Sn2Rb2H5Br (P4/mmm), at 2 GPa; DFT-PBE; a 4.473 angstrom; length of lattice vector c 10.24 angstrom; density ρ 3.999 g/cc; mean NN distance 2.427 angstrom; shortest Sn nearest-neighbour distance 2.029 angstrom; longest Sn bond length in the first coordination shell 2.237 angstrom
Ta2SiGe3 (Amm2); DFT (r2SCAN) (remark: doubtful: it includes the strain energy of another functional's geometry); heat of formation -0.2 eV per atom
Zr2SrCaO6 (Amm2); DFT-PBEsol; density ρ 4.777 g/cc; mean NN distance 2.104 angstrom; a 8.197 angstrom; b lattice parameter 5.785 angstrom; length of lattice vector c 5.955 angstrom; mean Ca-site bond distance (CN = 12) 2.914 angstrom
CdBeSi2P4 (I-4), at 12 GPa; DFT-PBE (remark: without LO-TO splitting); highest-frequency Γ mode without LO–TO splitting 609 cm-1
Al6Ni2PtRh3 (P4mm), -1.5% biaxial strain in the (001) plane; DFT (r2SCAN); strain perpendicular to the (001) plane 2.445 %
LiAuTa2O6 (R3); SevenNet-l3i5 (machine-learned potential); C44 47.39 GPa; Poisson's ratio νH in the Hill approximation 0.307; longitudinal wave velocity of the polycrystalline aggregate 4.533 km/s; polycrystalline transverse sound velocity 2.392 km/s; Debye temperature (elastic) 347.8 K
SnSi3O8 (C2); SevenNet-0 (machine-learned potential); V/N 17 Å³/atom
Hg5S3Te2 (R3m); PET-OMat-S (machine-learned potential); V/N 31 Å³/atom
SnWS4 (P-3m1); r²SCAN+D3(BJ); calculated energy gap 0.0 eV
strontium titanate (P63/mmc), +2.4% biaxial strain in the (0001) plane; PET-OMAD-S (machine-learned potential); V/N 13 Å³/atom; vs experiment: unstrained SrTiO3 (Pm-3m): volume 11.91 Å³/atom (diffraction)
SmB5P (P4mm); SevenNet-0 (machine-learned potential); heat of formation -0.4 eV per atom
Cd2SSe, two-dimensional (2D) nanosheet; hybrid DFT (HSE06); calculated energy gap 1.0 eV
TaHfSSe3 (P3m1); PBE+D3(BJ); V/N 22 Å³/atom
YScSi2O7 (C2); DFT-PBEsol; heat of formation -3.3 eV per atom
V2OTeI2 (P4mm), at 8 GPa; MS2; D(E) averaged from about 0.2 eV below to about 0.2 eV above EF 0.539 states/eV per atom
Ni3PdSi8 (Cmmm); DFT-PBE; density ρ 4.946 g/cc; mean NN distance 2.372 angstrom; a 7.782 angstrom; b lattice parameter 11.28 angstrom; length of lattice vector c 3.879 angstrom; mean Pd-site bond distance (CN = 8) 2.475 angstrom